Computed values

We ran DFT (LDA) on Sn (space group P63/mmc) and found that its average volume per atom is 33 A^3/atom. As measured, Sn (I41/amd) has a volume of 27.05 Å³/atom (diffraction).
We ran MACE-MPA-0 (machine-learned potential) on GeTiO$_{4}$ (space group F-43m) and found that its average volume per atom is 23 A^3/atom.